With SCAN+rVV10, we obtain for MgO (space group P42/mnm) (-1.5% uniaxial strain along [110]) a volume of 12 Å³ per atom. As measured, unstrained MgO (Fm-3m) has a volume of 9.28 Å³/atom (77 K, diffraction).
With GGA-PBEsol, we obtain for half-Heusler LiZnAs (space group F-43m) (at 4.5 GPa) a theoretical smallest direct gap of 1.007 eV. Measurements on LiZnAs (F-43m) at ambient pressure find a band gap of 1.51 eV.
With PET-OMAD-S+D3(BJ) (machine-learned potential), we obtain for Be1 Cd2 Hg1 Se4 (space group Pmm2, orthorhombic) a formation energy of -0.4 eV per atom.
Calculations on Cd1 Mg2 O3 (space group Cmcm, orthorhombic) (cell parameters taken from Mg$_{2}$ZnO$_{3}$) with HSE06+BSE yield a refractive index at 589 nm with excitons of 1.917.
Calculations on Cd1 Ge1 Li2 S2 Se2 (space group P1, triclinic) with r2SCAN meta-GGA yield a formation energy of -0.9 eV per atom.
Calculations on Cu2 Na2 S4 Zr1 (space group C2/m, monoclinic) with r2SCAN meta-GGA yield a lattice constant a of 13.68 Å, a lattice constant b of 3.727 Å, a lattice constant c of 7.068 Å, a density of 3.915 g/cm³, a mean distance to the nearest neighbour of 2.455 Å and a β of the conventional cell of 112.4 °. Measurements on it find a = 13.657, b = 3.72, c = 7.025 Å (single crystal, 113 K, single-crystal X-ray diffraction, on the paper's own axes).
With r2SCAN meta-GGA, we obtain for Ag1 Au5 Cd1 Pt1 (space group Immm, orthorhombic) a theoretical band gap of 0.0 eV.
With MACE-MPA-0+D3(BJ) (machine-learned potential), we obtain for Al2SeSCl2 (space group P-1) a formation energy of -1.3 eV per atom.
Calculations on ordered In$_{0.5}$Al$_{0.25}$Ga$_{0.25}$S (space group Cm, monoclinic) (biaxial ε$_{∥}$ = -0.5%, (010) plane) with GGA-PBEsol yield an energy relative to the unstrained cell of 0.294 meV/atom and a mean in-plane stress, positive in tension of -0.414 GPa.
With r2SCAN meta-GGA, we obtain for Ga3 N1 P1 Sb1 (space group P3m1, trigonal) (at p = 4 GPa) a change in volume of -4.493 %.
Calculations on nadorite (PbSbO$_{2}$Cl) with DFT-LDA yield a volume of 18 Å³ per atom. As measured, it has a volume of 18.69 Å³/atom (diffraction).
Calculations on S4 Se1 Zr1 (space group P2/m, monoclinic) with vdW-DF3-opt2 (remark: doubtful: it includes the strain energy of another functional's geometry) yield a formation energy of -0.8 eV per atom.
With GGA-PBEsol, we obtain for Cu1 Hg1 In1 S1 Te2 (space group P1, triclinic) a shear modulus (Hill average) of 19.03 GPa, a Young's modulus (Hill average) of 50.95 GPa, a highest zone-centre vibration of the computed cell of 297.8 cm⁻¹, an energy of mixing from CuHgInTe3 and CuHgInS3 in the Cm structure of 15.87 meV/atom, a Poisson's ratio (Hill average) of 0.339 and a longitudinal speed of sound in a polycrystal of 3.437 km/s.
With TM, we obtain for Br4 Fr1 K3 (space group Cmmm, orthorhombic) an electron effective mass of 0.39 electron masses.
Calculations on ordered GeS$_{0.75}$Se$_{0.25}$ (space group P4/mmm, tetragonal) with MACE-MPA-0 (machine-learned potential) yield a lowest optical phonon at the zone centre (negative if imaginary) of -105.6 cm⁻¹.
With GGA-PBEsol, we obtain for LiScAuTl (space group F-43m) a bulk modulus of 88 GPa.
Calculations on Mo2 S1 Te5 W1 (space group Cm, monoclinic) with HSE06 hybrid DFT yield a theoretical band gap of 1.2 eV.
Calculations on C1 Mo1 Nb1 Sn1 (space group P-3m1, trigonal) with r2SCAN+SOC yield a formation energy of -0.3 eV per atom.
Calculations on In7 N1 P6 (space group I-4m2, tetragonal) with r2SCAN+rVV10 yield a formation energy of -0.3 eV per atom.
Calculations on wurtzite indium antimonide (space group P6$_{3}$mc, hexagonal) (biaxial ε$_{∥}$ = -4.5%, (0001) plane) with HSE06 hybrid DFT yield a theoretical smallest direct gap of 0.338 eV, an energy relative to the unstrained cell of 47.59 meV/atom and a mean in-plane stress, positive in tension of -5.102 GPa. As measured, unstrained InSb (zinc blende, F-43m) has a band gap of 0.23 eV (literature experimental data extrapolated to 0 K).
With r2SCANh, we obtain for MgAs2P2 (space group P21/c) an energy of mixing from MgP4 and MgAs4 in the P21/c structure of 32.44 meV/atom.
With HISS, we obtain for Lu3C (space group Immm) a theoretical band gap of 0.0 eV.
With HSE06 hybrid DFT, we obtain for BeCd3S4 (space group I-42m) a theoretical smallest direct gap of 2.738 eV.
With r2SCAN meta-GGA, we obtain for Ag3 Na1 S4 Zr1 (space group P-43m, cubic) a static dielectric constant of 7.
Calculations on C1 Si1 Sn6 (space group P3m1, trigonal) with BEEF-vdW yield a volume of 30 Å³ per atom.
With PET-OMat-S (machine-learned potential), we obtain for AgCuCdSnSe2S2 (space group P1) a formation energy of -0.4 eV per atom.
With MACE-MPA-0 (machine-learned potential), we obtain for N5 Ru1 Ta3 V1 (space group P3m1, trigonal) a lowest optical phonon at the zone centre (negative if imaginary) of -26.42 cm⁻¹.
With HSE06 hybrid DFT, we obtain for GaNbO4 (space group Cmcm) a theoretical band gap of 5.2 eV.
Calculations on CrB-type scandium monosilicide with GGA-PBEsol yield a density of states within about 0.2 eV of the Fermi level of 0.520 states/eV per atom, a mean Fermi velocity of 4.217 10⁵ m/s, a Drude plasma energy (mean over directions) of 3.926 eV and a resistivity times mean free path, ρλ (mean over directions) of 14.61 10⁻¹⁶ Ω m².
With r2SCAN meta-GGA, we obtain for TlHF2 (space group R-3m) (-1% uniaxial strain along [0001]) a lowest optical phonon at the zone centre (negative if imaginary) of 56.83 cm⁻¹, a mean electronic relative permittivity of 2.374, a long-wavelength refractive index (mean over directions) of 1.541 and a birefringence (extraordinary less ordinary index) of -0.020.
With HSE06 hybrid DFT, we obtain for Cd2 Mg2 Se5 Te1 Zn2 (space group Pm, monoclinic) (remark: doubtful: it includes the strain energy of another functional's geometry) an energy of mixing from MgCdZnTe3 and MgCdZnSe3 in the R3m structure of 31.47 meV/atom.
Calculations on Ca4Bi6O13 (space group Amm2) with HSE06 hybrid DFT yield a lattice constant a of 7.240 Å, a lattice constant b of 17.54 Å, a lattice constant c of 5.932 Å, a density of 7.153 g/cm³, a mean distance to the nearest neighbour of 2.134 Å and a shortest distance from O to its first shell of neighbours of 2.039 Å. As measured, Ca4Bi6O13 (Amm2) has a = 7.231 Å (powder X-ray diffraction, on the paper's own axes).